r2SCANh run on YCd4O(BO3)3 (Cm, monoclinic) finished: volume = 11.8 Å³/atom; vs observed: volume = 11.94 Å³/atom (293 K, diffraction)
RPBE run on BaCuSeF (P4/nmm) finished: volume = 21.9 Å³/atom
hybrid DFT (HSE06) run on inverse spinel iron orthotitanate (Imma, orthorhombic) finished: volume = 11.1 Å³/atom; vs observed: Fe2TiO4 (Fd-3m): volume = 11.14 Å³/atom (diffraction)
r2SCAN+rVV10 run on ZnB12O14(OH)10 (P2_1/c, monoclinic) finished: volume = 8.7 Å³/atom; vs observed: volume = 8.94 Å³/atom (296 K, diffraction)